Computed values

[LAK] double perovskite Ba2CoWO6: N(E) within ~0.2 eV of EF = 0.486 states/eV per atom, spin polarization near EF = -100 %, largest atomic spin magnetic moment = 2.733 μB; vs experiment: ordered moment 2 μB (for Co, at 2 K, by neutron diffraction, on a powder)
[DFT (PBE)] TiNb2TaC4 [P2/m]: N(E) within ~0.2 eV of EF = 0.349 states/eV per atom
[DFT (PBE)] Ni6InBi [Pmm2] (remark: doubtful): N(E) within ~0.2 eV of EF = 0.826 states/eV per atom
[DFT (PBE)] W2Re [Fmmm], -1% biaxial strain in the (001) plane: N(E) within ~0.2 eV of EF = 0.737 states/eV per atom, mean magnitude of the group velocity on the Fermi surface = 6.948 10⁵ m/s
[vdW-DF-C09] ordered WS1.5Se0.5 [P3m1] (remark: doubtful): N(E) within ~0.2 eV of EF = 0.319 states/eV per atom
[PBE+D3(BJ)] TaMoS3Se [P3m1], +1% (0001) biaxial strain: N(E) within ~0.2 eV of EF = 0.418 states/eV per atom, energy relative to the unstrained structure = 2.672 meV atom⁻¹, average in-plane normal stress (+ tensile, − compressive) = 2.464 GPa
[rVV10] TaSi4C3Ge2 [P3m1], at 2 GPa: N(E) within ~0.2 eV of EF = 0.291 states/eV per atom
[DFT (PBEsol)] rock-salt InSb [Fm-3m]: N(E) within ~0.2 eV of EF = 0.622 states/eV per atom, mean magnitude of the group velocity on the Fermi surface = 10.19 10⁵ m/s
[AM05] Sn2CGe [P3m1], +2% uniaxial deformation along [0001]: N(E) within ~0.2 eV of EF = 0.229 states/eV per atom, mean magnitude of the group velocity on the Fermi surface = 4.089 10⁵ m/s, energy relative to the unstrained structure = 3.935 meV atom⁻¹, uniaxial normal stress (compression negative) = 2.752 GPa
[LDA+SOC] ReSTe [R3m]: N(E) within ~0.2 eV of EF = 0.802 states/eV per atom, mean magnitude of the group velocity on the Fermi surface = 2.688 10⁵ m/s
[DFT-LDA] CdAl2Bi2 [Cmmm]: N(E) within ~0.2 eV of EF = 0.485 states/eV per atom
[rSCAN] NbWS4, sheet: N(E) within ~0.2 eV of EF = 0.409 states/eV per atom
[DFT (PBEsol)] Zr5C2O3 [R-3m]: N(E) within ~0.2 eV of EF = 0.408 states/eV per atom
[rev-vdW-DF2] NbZrCN [R3m], same cell size and shape as HfZrCN: N(E) within ~0.2 eV of EF = 0.356 states/eV per atom, mean magnitude of the group velocity on the Fermi surface = 6.247 10⁵ m/s
[DFT (r2SCAN)] SnPbZrNbO6 [Imm2], -1.5% uniaxial strain along [100]: N(E) within ~0.2 eV of EF = 0.231 states/eV per atom, energy relative to the unstrained structure = 0.748 meV atom⁻¹, uniaxial normal stress (compression negative) = -0.991 GPa
[PW91] LiPt6Pd [P4/mmm]: N(E) within ~0.2 eV of EF = 1.065 states/eV per atom